DFT results

tetragonal ordered Hf0.75Zr0.25O2 (I-42m, no. 121), neutral O vacancy (V_O) (next to 1 Hf and 1 Zr), 24-atom cell, from the pure elements | SevenNet-l3i5 (machine-learned potential) | defect formation energy: 6.19 eV
SnSi4C5 (P3m1), In substituting for Sn, 1 in 4 | GFN1-xTB (tight binding) | calculated widest DOS gap near the Fermi level E_F: 1.693 eV | calculated energy separation between the highest filled and lowest empty states: 0.000 eV
monoclinic ordered Bi2S1.5Te1.5 (Cm, no. 8) | GGA-PBEsol | a: 19.44 Å | b-axis length: 4.180 Å | lattice parameter c: 7.222 Å | ρ: 7.503 g/cc | mean nearest-neighbor separation: 2.914 Å | angle β between the conventional lattice vectors a and c: 97.23 deg
cubic ordered Sn0.75Si0.25C (P-43m, no. 215), neutral Sn-on-Si antisite (Sn_Si), 32-atom cell, from the pure elements | r²SCAN | defect formation energy: 1.73 eV
tetragonal Nb3Ta3CN5 (P4mm, no. 99), Se substituting for N (Se_N) (site 4 of 5), 20% Se | GGA-PBEsol | a: 3.076 Å | lattice parameter c: 15.23 Å | mean dopant-site bond length (CN = 6): 2.705 Å | per-atom volume change ΔV/V_0: 13.36 %
NaCl-type CdSe(110) slab, 8.0 Å film | GGA-PBEsol | mean nearest-neighbor separation: 2.660 Å | slab thickness d between the centres of the outermost atoms: 6.233 Å | shortest interatomic distance: 2.653 Å
TiNbC2 (R-3m), neutral Ti-on-Nb antisite, 28-atom cell | GGA-PBEsol | N(E) within ~0.4 eV of E_F: 0.297 states/eV per atom
Ga8Se5TeS2, sheet | HSE06@PBE (remark: doubtful) | ionisation energy: 5.93 eV
SnSi3Ge4 (P-43m) | r²SCAN | volume: 23.0 Å^3/atom
NiCoGeSi3, (11-20) film, about 8 Å thick, with Ir for the outermost Co | r²SCAN | N(E) within ~0.2 eV of E_F: 0.345 states/eV per atom
2H delafossite InCuO2(11-20) slab, 6.6 Å film | GGA-PBEsol | electron affinity: 4.41 eV
monoclinic manganese cobalt zinc fluoride Mn2CoZnF8 (P2/m, no. 10) | HSEsol (remark: doubtful: it includes the strain energy of another functional's geometry) | enthalpy of mixing ΔH_mix from the P2/m end members Co3ZnF8 and Mn3ZnF8: 2.482 meV/atom
monoclinic ordered Ni2Ge0.25Si0.75 (Pm, no. 6), Ti substituting for Ni (Ti_Ni) (site 5 of 8), 1 in 16 | r2SCAN+rVV10 | N(E) within ~0.4 eV of E_F: 0.510 states/eV per atom
GeSb2Te4, sheet | LDA (remark: doubtful) | ionisation energy: 5.27 eV
trigonal beryllium zinc oxide BeZnO2(11-20) slab (P3m1, no. 156), 5.9 Å film | GGA-PBE | surface energy: 0.47 J/m2
ScInGaN3 (P3m1) | PET-OMat-S (machine-learned potential) | volume: 11.5 Å^3/atom
cubic HfSr2SiO6(110) slab (Fm-3m, no. 225), 5.5 Å film | r²SCAN | surface energy: 2.41 J/m2
orthorhombic ordered Ga0.5Al0.5Sb(010) slab (Pmc2_1, no. 26), 15.0 Å film | GGA-PBE | electron affinity: 3.76 eV
L12 Ni3Fe (Pm-3m) | WC | N(E) within ~0.2 eV of E_F: 0.725 states/eV per atom | ⟨v_F⟩: 3.095 10⁵ m/s | electron spin polarization in an energy window around E_F: -57.63 % | highest spin moment of any atom: 2.870 Bohr magnetons; vs lab value: ordered moment 2.97 μB (for Fe, neutron diffraction)
cubic intermetallic CoCu2(110) slab (Fm-3m, no. 225), 9.8 Å film | GGA-PBE | E_vac − E_F: 4.55 eV
tetragonal SnCs2BrClI4 (I4mm, no. 107), neutral Cl self-interstitial (Cl_i), 36-atom cell | r²SCAN | maximum displacement of a host atom from its unrelaxed position: 0.135 Å
orthorhombic tungsten molybdenum silicide W2MoSi6 (C222, no. 21), neutral Si-on-W antisite (Si_W), 36-atom cell, from the pure elements | GGA-PBEsol | defect formation energy: 4.27 eV
orthorhombic titanium vanadium carbide Ti2VC3(001) slab (Immm, no. 71), 4.5 Å film | GGA-PBEsol | mean nearest-neighbor separation: 2.068 Å | slab thickness d between the centres of the outermost atoms: 2.934 Å | shortest interatomic distance: 2.041 Å
hexagonal lanthanum titanium molybdenum nitride La2TiMoN4 (P-6m2, no. 187) | GGA-PBEsol | a: 3.149 Å | lattice parameter c: 11.70 Å